{"compound": "Sr3GaO", "space_group": "Pm-3m", "system": "neutral strontium on the gallium site, supercell of 40 atoms", "method": "DFT (r2SCAN)", "average nearest-neighbor outward relaxation at the defect site [Å]": 0.222, "maximum host-atom displacement [Å]": 0.222}
{"compound": "L12 TaRh3", "space_group": "Pm-3m", "system": "Cd substituting for Ta, 1 in 8", "method": "OFR2", "remark": "doubtful: it includes the strain energy of another functional's geometry", "substitution energy [eV]": 2.6}
{"compound": "MgPt7", "space_group": "Fm-3m", "system": "Cu substituting for Pt (next to 12 Pt), 1 in 28", "method": "DFT (PBEsol)", "electronic DOS in a window of about ±0.4 eV centered on the Fermi energy [states/eV per atom]": 0.992}
{"compound": "MnP-type IrSi", "space_group": "Pnma", "system": "(010)-oriented surface, 9.7 Å slab", "observed": "IrSi (Pnma): work function = 5.08 eV (photoemission in UHV)", "method": "DFT (LDA)", "workfunction [eV]": 4.9}
{"compound": "CoTi2S4", "space_group": "C2/m", "system": "(010)-oriented surface, 6.6 Å slab", "method": "DFT (PBEsol)", "electronic DOS in a window of about ±0.2 eV centered on the Fermi energy [states/eV per atom]": 0.584}
{"compound": "Mo2VSe6", "space_group": "Cm", "system": "sheet, 2 layers", "method": "BEEF-vdW", "electronic DOS in a window of about ±0.2 eV centered on the Fermi energy [states/eV per atom]": 0.289, "spin polarization near the Fermi level [%]": -25.67, "maximum local spin moment [Bohr magnetons]": 0.660}
{"compound": "CuBC4N4", "space_group": "P-43m", "system": "Bi substituting for C, 1 in 16", "method": "HISS", "remark": "doubtful: the result may have an error that comes from the set-up or the analysis", "theoretical largest gap near EF [eV]": 1.715}
{"compound": "Sr2Ca2Zn3", "space_group": "R-3m", "method": "DFT (r2SCAN)", "theoretical bandgap energy [eV]": 0.0}
{"compound": "Mo4GaGeC2", "space_group": "P-6m2", "system": "antimony substituting for germanium, 1/4 substitution", "method": "DFT (r2SCAN)", "electronic DOS in a window of about ±0.4 eV centered on the Fermi energy [states/eV per atom]": 0.558}
{"compound": "Zr3CoPtNiAl3", "space_group": "P3", "system": "neutral aluminum monovacancy, supercell of 27 atoms", "method": "hybrid DFT (HSE06)", "remark": "doubtful: the average over energy may be far from the value at the Fermi level itself, and can even change the other way", "electronic DOS in a window of about ±0.4 eV centered on the Fermi energy [states/eV per atom]": 0.391}
{"compound": "Cd3HgSe2Te2", "space_group": "Amm2", "method": "DFT (r2SCAN)", "cell parameter a [Å]": 4.504, "lattice parameter b [Å]": 9.001, "c [Å]": 12.66}
{"compound": "Ca2Rh4GaSn3", "space_group": "C222", "system": "Pb substituting for Sn (4-fold site), 1 in 9", "method": "DFT (PBEsol)", "electronic DOS in a window of about ±0.4 eV centered on the Fermi energy [states/eV per atom]": 0.497}